Formula; Symmetry; Case; Functional; Remark; Calculated band gap [eV]; expt.
TiTa4Cr5; #123; -; HSE06 hybrid DFT; -; 0.0; -
Mg4Pd3Au; #166; -; HSE06 hybrid DFT; -; 0.0; -
Cd4HgZnTe6; #156; under uniaxial strain of +2% in the [0001] direction; r2SCAN meta-GGA; -; 0.6; -
SrMnAl3; #221; -; HSE06 hybrid DFT; -; 0.0; -
Pb2ZrO4; #139; using the Ba2ZrO4 cell parameters; DSH; -; 3.0; -
Sb3AlN2As2; #156; -; B3LYP; -; 1.0; -
YNi3B2; #191; -; r²SCAN+rVV10; -; 0.0; -
Co2NiAl5; #166; -; MS-B86bl; -; 0.0; -
Ag2Se; Cmcm; -; HSE06 hybrid DFT; -; 1.4; Ag2Se (orthorhombic, P212121): band gap = 0.15 eV
ordered W0.75Mo0.25O3; #107; -; PBE0; -; 2.1; -
MgLaNi; #12; 2 GPa; HSE06 hybrid DFT; -; 0.0; -
MnZn3Te2Se2; #35; using the MnNi3Te2Se2 cell parameters; DFT-LDA; doubtful: so small a gap may close between the k-points; 0.1; -
Li3LaAs2; #164; -; MGGAC; -; 1.1; -
lanthanum fluoride selenide (LaSeF); #194; biaxial ε∥ = +2%, (0001) plane; HSE06@PBE; -; 2.7; unstrained LaSeF (P63/mmc): band gap = 2.81 eV (powder, diffuse reflectance)
C18H10Cl2O2S2; #2; under uniaxial strain of -1.2% in the [100] direction; r²SCAN+D3(BJ); -; 1.4; unstrained C18H10Cl2O2S2 (P-1): optical gap = 2.08 eV (295 K, optical spectroscopy)
Cr5Al2CN2; #166; alternating spin-up and spin-down (11-20) planes; r2SCAN meta-GGA; -; 0.0; -
CsBaHgBi; #216; using the RbBaHgBi cell parameters; r2SCAN meta-GGA; -; 0.8; -
Ca3Sc2O6; #139; using the Ca3Ga2O6 cell parameters; DD-PBE0; -; 5.1; -
RuRhCo2Al4; #139; biaxial ε∥ = -1.5%, (001) plane; SCAN+rVV10; -; 0.0; -
titanium dioxide (TiO2); #88; using the NbO2 cell parameters; WC; -; 2.2; TiO2 (TiO2(B)): band gap = 3.0 eV (n-type)
barium hexafluoronickelate(IV) (BaNiF6); #166; +4.5% biaxial strain in (0001), no Poisson relaxation; DFT-LDA; -; 1.2; -
Ag2CdGeS3Se; #8; -; HSEsol; -; 1.4; -
PbAg2SnS4; I222; started as I222 (form 1); GW (G0W0@HSE06); -; 1.1; -
2H-YCuO2; -; -; DD-RSH-CAM; -; 4.9; YCuO2 (phase not stated): optical gap = 3.5 eV